{"compound": "Zr2TiS6", "space_group": "C2/m", "system": "sheet, 2 layers", "method": "HSE06+D3", "mean NN distance [Å]": 2.477, "thickness d from the bottommost to the topmost atom [Å]": 8.983, "average interlayer spacing [Å]": 6.025}
{"compound": "NaSrLaF₆", "space_group": "P3", "system": "O_F defect (next to 8 F, 1 La, 1 Na and 2 Sr), 16.7% O-doped", "method": "evGW0@r2SCAN", "calculated energy gap between occupied and unoccupied states [eV]": 5.673}
{"compound": "RbK2TiCl6", "space_group": "R-3", "method": "HISS", "maximum local spin moment [Bohr magnetons]": 0.893}
{"compound": "Li2BaCd2Ge2", "space_group": "R-3m", "system": "(10-11) surface, 11.7 Å film", "method": "r2SCAN meta-GGA", "mean density of states in a window of roughly ±0.2 eV centred on E_F [states/eV per atom]": 0.186}
{"compound": "AgCu", "space_group": "Cmmm", "system": "(001) facet, film thickness 4.1 Å", "method": "r2SCAN meta-GGA", "specific surface energy [J/m^2]": 1.33}
{"compound": "wolframite-type ScNbO₄", "experiment": "band gap 4.8 eV (monoclinic wolframite-type, powder, UV-vis diffuse reflectance)", "method": "r2SCANh", "calculated maximum gap around the Fermi energy [eV]": 4.923, "calculated energy gap between occupied and unoccupied states [eV]": 4.923}
{"compound": "BaCu₂SnSe₄", "space_group": "Ama2", "system": "vanadium substituting for Sn, substitution level 1/4", "method": "r2SCAN+D3(BJ)-ATM", "remark": "doubtful: it includes the strain energy of another functional's geometry", "ΔE_sub [eV]": -0.63}
{"compound": "quaternary Heusler MnRhCoSn", "system": "(110) facet, film thickness 4.3 Å", "method": "DFT (PBEsol)", "specific surface energy [J/m^2]": 1.78}